Simulation summary

Formula; Symmetry; Theory; Remark; Calculated E_gap [eV]; experimental value
Mn2SnO4; Imma; HSE06 hybrid DFT; -; 1.3; -
monoclinic Sn₂CuBa₂F₁₄; #15; r2SCAN+U; -; 3.6; -
tetragonal CdCs₃Br₅; #140; r2SCAN+rVV10; -; 3.7; -
rhombohedral MgI₂; #166; r2SCAN+rVV10; -; 3.8; -
Fr3Hg2Cl7; I4/mmm; HSE06 hybrid DFT; -; 1.6; -
UP2S6; P42/m; HSE06 hybrid DFT; -; 2.5; -
trigonal PdAgNaF₆; #163; HSE06 hybrid DFT; -; 2.2; -
rhombohedral AlGaPd₆Ba₂; #166; r2SCAN meta-GGA; -; 0.0; -
MgV8(PO4)12; P1; HSE06 hybrid DFT; -; 2.1; -
monoclinic K₃AcP₂O₈; #11; r2SCAN meta-GGA; -; 5.7; -
cubic ReZnRa₂O₆; #225; r2SCAN meta-GGA; -; 0.0; -
BaIn2O4; P21/m; GW (G0W0 from r2SCAN); -; 4.1; BaIn2O4 (monoclinic, P21/c): band gap 2.8 eV (powder, diffuse reflectance)
orthorhombic FeBaN₃; #26; HSE06 hybrid DFT; -; 1.1; -
tetragonal Pt₂CoHf; #139; r2SCAN meta-GGA; -; 0.0; -
CaAg2TeSe4; Imma; HSE06 hybrid DFT; -; 0.0; -
monoclinic ZrK₂Ge₂O₆; #12; r2SCAN meta-GGA; -; 3.9; -
Cs2Sm2ZrS6; C2/m; r2SCAN+rVV10; 4f levels left out; 2.2; -
WO3; Cmcm; HSE06 hybrid DFT; -; 2.8; WO3 (P21/c): band gap 2.7 eV (n-type)
orthorhombic PtYbGe₂; #71; r2SCAN meta-GGA; -; 0.0; -
triclinic C₁₀H₆F₃LiN₆; #2; HSE06 hybrid DFT; -; 4.6; -
orthorhombic Mo₃ZrMgO₁₂; #33; HSE06 hybrid DFT; -; 5.0; -
hexagonal AgGdCaF₆; #174; HSE06 hybrid DFT; -; 5.6; -
tetragonal CoMgLa₂Ca; #123; r2SCAN meta-GGA; -; 0.0; -
orthorhombic NiTeO₃; #62; HSE06 hybrid DFT; -; 3.8; -